At the DFT (PBEsol) level, MnRhSi (Pnma) shows an a-axis lattice constant of 5.850 Å, a b lattice parameter of 3.775 Å and a length of lattice vector c of 7.177 Å.
At the HSE12 level, a neutral Vac_Si center (next to 1 Ge, 1 Si and 2 Sn) in monoclinic Sn3Ge3Si (Cm, monoclinic) (42 atoms per supercell) (remark: doubtful: a label or description may not fit the structure that was computed) shows a DOS within ~0.4 eV of EF of 0.140 states/eV per atom.
According to DFT (PBEsol), Sc substituting for Hf in Hf2PdCu (P4/mmm) (1 in 16) has an energy of substitution of -0.4 eV.
According to mTASK, a Cd_Li center in tetragonal Li2SrSnSe4 (I-42m, tetragonal) (1 out of 8) has a calculated largest spacing between adjacent energy levels near the Fermi level of 2.628 eV and a calculated energy gap between occupied and unoccupied states of 0.000 eV.
At the PET-OMAD-S (machine-learned potential) level, orthorhombic Ga5N3Se2S (Pmm2, orthorhombic) shows a volume per atom of 16 A^3/atom.
According to hybrid DFT (HSE06), the (100) surface of Hf2Te (C2/m) (22.6 Å film) has a calculated bandgap of 0.0 eV.
At the DFT (PBEsol) level, a (11-20) slab of trigonal CsScMnBr6 (P312, trigonal) (film thickness 10.2 Å) shows a VBM depth below vacuum of 5.5 eV.
At the DFT (r2SCAN) level, a (11-20) slab of trigonal Y2Cu2GeSn (P3m1, trigonal) (film thickness 4.4 Å) shows an average nearest-neighbor distance ⟨dNN⟩ of 2.631 Å, a separation of the film's two opposite outermost atomic planes of 2.889 Å and a closest atom–atom distance of 2.494 Å.
At the DFT (PBEsol) level, the (110) surface of Sc3Ru2Ga (P4/mmm) (9.1 Å film) shows a DOS within ~0.2 eV of EF of 0.798 states/eV per atom.
According to hybrid DFT (HSE06), a Zn_Cd center (site 2 of 2) in rhombohedral Cd2AlBiO6 (R3, rhombohedral) (1 out of 8) has a calculated energy gap between occupied and unoccupied states of 2.370 eV.
According to PET-OMat-S (machine-learned potential), a neutral C-on-Ge antisite in Cr3GeC (Cmcm) (30-atom cell, from the pure elements) has an E_form of 2.1 eV.
According to DFT (r2SCAN), a neutral Li interstitial in Sc2CrH6 (Fm-3m) (36-atom cell, from the pure elements) has an E_form of 0.6 eV.
According to DFT (LDA), the (100) surface of MoPtNi2 (I4/mmm) (9.3 Å film) has an electron work function of 5.2 eV.
At the DFT (r2SCAN) level, a (10-10) slab of hexagonal tantalum arsenide (P63/mmc, hexagonal) (film thickness 8.7 Å) shows an electron work function of 4.4 eV.
According to PET-OMAD-S (machine-learned potential), tetragonal Nb5Al3 (I4/mcm, tetragonal) has a B0 of 143 GPa.
At the DFT (r2SCAN) level, a (10-10) slab of hexagonal Ti3Ni3GeSi2 (P-62m, hexagonal) (film thickness 5.3 Å) shows an electron work function of 3.6 eV.
According to WC, a (11-20) slab of rhombohedral MgCd2ZnS4 (R3m, rhombohedral) (film thickness 10.0 Å) (remark: doubtful: it includes the strain energy of another functional's geometry) has a surface energy γ of 0.5 J m-2.
According to r2SCAN+rVV10+SOC, tetragonal Ni8In2P (P4/mmm, tetragonal) has a DOS within ~0.4 eV of EF of 0.769 states/eV per atom.
According to rMS-RPBEl, a (010) slab of monoclinic RbGaP (C2/m, monoclinic) (film thickness 7.9 Å) has a VBM depth below vacuum of 2.1 eV.
According to HSE12s+SOC, the (110) surface of Ca3Pd2As4 (C2/m) (8.1 Å film) has a DOS within ~0.2 eV of EF of 0.324 states/eV per atom.
At the PBEsol+DMFT level, cubic BaFeO3 (Pm-3m) shows a largest paramagnetic-state d-shell local moment at long times of 3.808 μ_B and a highest instantaneous on-site magnetic moment of the d electrons of 3.965 μ_B.
When CdZn3Se4 (alloy, F-43m) is measured, the band gap is 2.46 eV (film, 15 K, photoluminescence). According to hybrid DFT (HSE06), a Br_Se center (next to 2 Cd and 2 Zn) in orthorhombic CdZn3Se4 (Amm2, orthorhombic) (1 out of 16) has a calculated largest spacing between adjacent energy levels near the Fermi level of 1.916 eV and a calculated energy gap between occupied and unoccupied states of 0.000 eV.
According to DFT (PBEsol), C14 TaCo2 (remark: doubtful: the cells may be in different spin or electronic states, so their differences needn't come from the stated change) has a degree of spin polarisation around EF of -11.36 %.
According to DFT (PBEsol), tetragonal MgTl2SiSe4 (I-42m, tetragonal) has a Debye temperature (elastic) of 163.0 K.
At the hybrid DFT (HSE06) level, a (100) slab of tetragonal Ga4AlP4As (I-4m2, tetragonal) (film thickness 7.8 Å) shows a VBM depth below vacuum of 5.7 eV.
According to hybrid DFT (HSE06), Mg2Rh5GaB2 (P4/mbm) has a DOS within ~0.4 eV of EF of 0.215 states/eV per atom.
According to HISS, the (11-20) surface of FeCo7 (P-6m2) (4.9 Å film) has a magnetization M of 2.1 μB/atom.
At the PET-OMat-S (machine-learned potential) level, monoclinic Ru10CuRh5Pt4 (Cm, monoclinic) (intermediate defect pair) shows a defect pairing energy (negative when pairing is favourable) of 0.013 eV.
According to DFT (PBEsol), rhombohedral CsKO8Br2 (R-3m, rhombohedral) has a Hill shear modulus of 4.67 GPa, an E_VRH of 12.56 GPa, a stiffness matrix element C11 of 20.29 GPa, a stiffness matrix element C12 of 9.13 GPa, a stiffness matrix element C13 of 11.63 GPa and a stiffness matrix element C33 of 17.27 GPa.
According to HSEsol, a neutral Mg vacancy (6-fold site) in BaMg2 (P63/mmc) (36-atom cell) has a DOS within ~0.4 eV of EF of 0.709 states/eV per atom.
At the DFT (PBEsol) level, a neutral Zr vacancy in MgZr4N5 (I4/m) (30-atom cell, from the pure elements) shows an E_form of 4.4 eV.
According to SevenNet-l3i5 (machine-learned potential), GdRu4Sn6 (I-42m) has a ΔHf of -0.3 eV per atom.